Computed values

ZrNbO4 [P-4m2] ((001) plane strained biaxially by +1.5%) was studied in r2SCAN, where its volume equals 11.2 Å³/atom.

Within PBE, Cu3PAs [P-6m2] (under 2 GPa pressure) is found to have a volume of 17.5 Å³/atom.

ordered Mg0.5Zn0.5O [P4/mmm] (-4.5% axial strain in the [100] direction) was studied in PBE+D3, where its calculated smallest direct gap equals 2.668 eV. Experiment gives Mg0.5Zn0.5O (alloy, P63mc) a band gap of 4.5 eV (film).

Within PBE+D3(BJ), Al3Se2S [Cm] is found to have a hole mass (harmonic mean over directions) of 0.491 m_e.

Co [Fm-3m] was studied in PBE, where its net magnetic moment equals 1.70 μB/atom. Experimentally, Co (Fm-3m) has a saturation moment per atom of 1.7 μB (fcc, approximate value).

An atomically thin sheet of GeP (in-plane εxx = εyy = +2.4%) was studied in PBEsol, where its mean electron effective mass equals 0.25 m_e.

Within SevenNet-l3i5 (machine-learned potential), TaSbO5 [Cmmm] is found to have a formation energy of -2.04 eV/atom.

Within rSCAN, Ti2N [R-3m] (remark: doubtful: it includes the strain energy of another functional's geometry) is found to have a formation energy of -1.40 eV/atom. In the lab, Ti2N (P42/mnm) shows a formation enthalpy of -397.4 kJ/mol (handbook value quoted as experimental).

Within PBE, Pt3NiGeSi3 [Pm] ((001) plane strained biaxially by -1.6%) is found to have a volume of 14.8 Å³/atom.

Within PBE, Ta6HfSiC4 [P-6m2] is found to have a formation energy of -0.53 eV/atom.

Within r2SCAN+D3(BJ), AlGaNAs [Pm] (remark: doubtful: it includes the strain energy of another functional's geometry) is found to have a formation energy of -0.55 eV/atom.

Within LDA, FeB4 [Pnnm] (-1.6% biaxial strain in the (100) plane) is found to have a calculated band gap of 0.00 eV. In experiments on unstrained FeB4 (Pnnm), the band gap is 0 eV (a metal, no gap).

Within PBE+D3(BJ), BaCl2 [P-3m1] is found to have a volume of 35.0 Å³/atom. Measurements on BaCl2 (Fm-3m) find a volume of 32.95 Å³/atom (diffraction).

Within GW (G0W0 from PBE), wurtzite GaP is found to have a calculated band gap of 2.15 eV. In experiments on GaP (wurtzite, P63mc), the band gap is 2.13 eV (nanostructure, 4 K).

Hf4Nb2CN5 [P-3m1] was studied in PW91, where its density of states within about 0.4 eV of the Fermi level equals 0.252 states/eV per atom.

Within PET-OMat-S (machine-learned potential), cubic perovskite PbSnO3 (under 4 GPa pressure) is found to have a volume of 13.7 Å³/atom. In the lab, PbSnO3 (Fd-3m) at ambient pressure shows a volume of 15.39 Å³/atom (diffraction).